DFT results

Calculations on TlAg2I3 (Cmcm) with GGA-PBEsol yield a D_calc of 6.361 g/cm³, a ⟨dNN⟩ of 2.927 Å, an a-axis length of 10.51 Å, a lattice parameter b of 14.16 Å, a cell parameter along the c axis of 5.616 Å and a mean bond length between the Tl site and its 8 nearest neighbours of 3.641 Å. Calculations on TiSiC2 (R3m) with GGA-PBE yield a D_calc of 3.506 g/cm³, a ⟨dNN⟩ of 1.939 Å, an a-axis length of 3.192 Å, a cell parameter along the c axis of 16.11 Å and a mean bond length between the Ti site and its 4 nearest neighbours of 2.026 Å. With GGA-PBEsol, we obtain for CaSrTi2O6 (P4mm) a D_calc of 4.547 g/cm³, a ⟨dNN⟩ of 2.031 Å, an a-axis length of 3.861 Å, a cell parameter along the c axis of 7.826 Å and a mean bond length between the Ca site and its 12 nearest neighbours of 2.730 Å. With GGA-PBEsol, we obtain for ordered Ta0.5Nb0.5C (Ama2) a D_calc of 10.92 g/cm³, a ⟨dNN⟩ of 2.252 Å, an a-axis length of 5.714 Å, a lattice parameter b of 6.051 Å and a cell parameter along the c axis of 10.48 Å. With r²SCAN, we obtain for tetragonal strontium tin oxide (I4/mcm) a D_calc of 6.342 g/cm³, a ⟨dNN⟩ of 2.165 Å, an a-axis length of 5.685 Å, a cell parameter along the c axis of 8.241 Å and a shortest interatomic distance involving Sn of 2.053 Å. Experimentally, SrSnO3 (perovskite, Pnma) has a density of 6.434 g/cm³ (from unit-cell volume). With r2SCAN+rVV10, we obtain for B2NSb (C2/m) (remark: doubtful: the cells may differ in a second way, such as a distortion that only some of them made, so their differences needn't come from the stated change) a D_calc of 5.064 g/cm³, a ⟨dNN⟩ of 1.695 Å and a mean bond length between the Sb site and its 3 nearest neighbours of 2.387 Å. With LDA, we obtain for BaCaTi2O6 (P4/mmm) a D_calc of 5.253 g/cm³, a ⟨dNN⟩ of 2.080 Å, an a-axis length of 3.882 Å, a cell parameter along the c axis of 7.743 Å and a mean bond length between the Ba site and its 12 nearest neighbours of 2.794 Å. With GGA-PBE, we obtain for Mo4GaTe8 (F-43m) (+2% biaxial strain in the (001) plane) a D_calc of 7.226 g/cm³, a ⟨dNN⟩ of 2.654 Å, a minimum first-shell distance around Mo of 2.644 Å, a longest Mo bond length in the first coordination shell of 3.103 Å and an out-of-plane strain normal to (001) of -1.580 %. With GGA-PBEsol, we obtain for CsPd2O3 (R-3m) a D_calc of 5.934 g/cm³, a ⟨dNN⟩ of 2.168 Å, an a-axis length of 6.192 Å, a cell parameter along the c axis of 19.91 Å and a mean bond length between the Cs site and its 6 nearest neighbours of 2.962 Å. Calculations on HfTaO4 (Cmmm) with GGA-PBE yield a D_calc of 9.451 g/cm³, a ⟨dNN⟩ of 2.062 Å, an a-axis length of 6.837 Å, a lattice parameter b of 6.972 Å, a cell parameter along the c axis of 3.122 Å and a shortest interatomic distance involving Ta of 2.037 Å. With GGA-PBEsol, we obtain for AlNO4 (P2_1) a D_calc of 2.618 g/cm³, a ⟨dNN⟩ of 1.431 Å, an a-axis length of 4.442 Å, a lattice parameter b of 7.626 Å, a cell parameter along the c axis of 4.503 Å and an angle β between the conventional lattice vectors a and c of 119.2 deg. Calculations on ordered Cd0.5Zn0.5Si2O5 (Amm2) with r²SCAN yield a D_calc of 4.650 g/cm³, a ⟨dNN⟩ of 1.737 Å, an a-axis length of 9.970 Å, a lattice parameter b of 3.087 Å, a cell parameter along the c axis of 10.44 Å and a mean bond length between the Si site and its 6 nearest neighbours of 1.888 Å. With GGA-PBEsol, we obtain for ordered InSb0.25As0.75 (Amm2) a D_calc of 5.612 g/cm³, a ⟨dNN⟩ of 2.660 Å, an a-axis length of 4.382 Å, a lattice parameter b of 8.772 Å, a cell parameter along the c axis of 12.41 Å and a mean bond length between the Sb site and its 4 nearest neighbours of 2.767 Å. With GGA-PBEsol, we obtain for Pb2CGe (Pmn2_1) a D_calc of 8.530 g/cm³, a ⟨dNN⟩ of 2.399 Å, an a-axis length of 4.014 Å, a lattice parameter b of 8.328 Å, a cell parameter along the c axis of 5.812 Å and a first-shell ⟨d⟩ at the Pb site of 2.343 Å. Calculations on B2 caesium hydride with GGA-PBE yield a D_calc of 3.878 g/cm³, a ⟨dNN⟩ of 3.340 Å, an a-axis length of 3.856 Å and a mean bond length between the H site and its 8 nearest neighbours of 3.340 Å. Measurements on CsH (Pm-3m) find a = 3.82 Å (powder, 100 K). Measurements on CsH (rock salt, Fm-3m) find a density of 3.41 g/cm³ (X-ray density). With GGA-PBEsol, we obtain for LuScMn2O6 (P-3m1) a D_calc of 6.255 g/cm³, a ⟨dNN⟩ of 1.955 Å, an a-axis length of 3.407 Å, a cell parameter along the c axis of 11.24 Å and a mean bond length between the Lu site and its 6 nearest neighbours of 2.195 Å. Calculations on CsCl-type rubidium iodide (Pm-3m) with GGA-PBEsol yield a D_calc of 4.275 g/cm³, a ⟨dNN⟩ of 3.770 Å, an a-axis length of 4.353 Å and a mean bond length between the Rb site and its 8 nearest neighbours of 3.770 Å. Measurements on RbI (cubic, Fm-3m) find a density of 3.55 g/cm³ (298 K). With GGA-PBEsol, we obtain for Pb2Rh2O5 (P4/mmm) a D_calc of 9.596 g/cm³, a ⟨dNN⟩ of 2.135 Å, an a-axis length of 5.539 Å, a cell parameter along the c axis of 3.949 Å and a first-shell ⟨d⟩ at the Rh site of 1.962 Å. With GGA-PBEsol, we obtain for Pt2NiSi6 (Immm) a D_calc of 7.620 g/cm³, a ⟨dNN⟩ of 2.376 Å, an a-axis length of 3.998 Å, a lattice parameter b of 5.630 Å, a cell parameter along the c axis of 11.96 Å and a mean bond length between the Pt site and its 8 nearest neighbours of 2.487 Å. Calculations on Mg4Ag3Au (Im-3m) (-1.5% biaxial strain in the (001) plane) with r²SCAN (remark: doubtful: the k-mesh, or the interpolation on it, may be too coarse) yield a D_calc of 7.250 g/cm³, a ⟨dNN⟩ of 2.844 Å, a minimum first-shell distance around Mg of 2.844 Å, a longest Mg bond length in the first coordination shell of 2.844 Å and an out-of-plane strain normal to (001) of 2.186 %. With GGA-PBEsol, we obtain for Pd3Cd3Bi2 (Pm) a D_calc of 11.03 g/cm³, a ⟨dNN⟩ of 2.800 Å, an a-axis length of 5.510 Å, a lattice parameter b of 4.505 Å, a cell parameter along the c axis of 6.807 Å and an angle β between the conventional lattice vectors a and c of 106.7 deg. Calculations on In2BPSb2 (P3m1) with GGA-PBE yield a D_calc of 5.313 g/cm³, a ⟨dNN⟩ of 2.458 Å, an a-axis length of 4.186 Å, a cell parameter along the c axis of 10.61 Å and a mean bond length between the B site and its 4 nearest neighbours of 2.454 Å. With GGA-PBEsol, we obtain for FeCr2S4 (Fd-3m) (+1.2% uniaxial strain along [110]) a D_calc of 4.179 g/cm³, a ⟨dNN⟩ of 2.260 Å, a minimum first-shell distance around Fe of 2.218 Å, a longest Fe bond length in the first coordination shell of 2.225 Å and an average strain perpendicular to the loading direction of -0.370 %. Experiment gives unstrained FeCr2S4 (daubréelite, Fd-3m) a density of 3.866 g/cm³ (X-ray density). Calculations on La2BiScO6 (P4/mmm) with GGA-PBEsol yield a D_calc of 6.989 g/cm³, a ⟨dNN⟩ of 2.209 Å, an a-axis length of 4.210 Å, a cell parameter along the c axis of 8.415 Å and a mean bond length between the Bi site and its 6 nearest neighbours of 2.147 Å.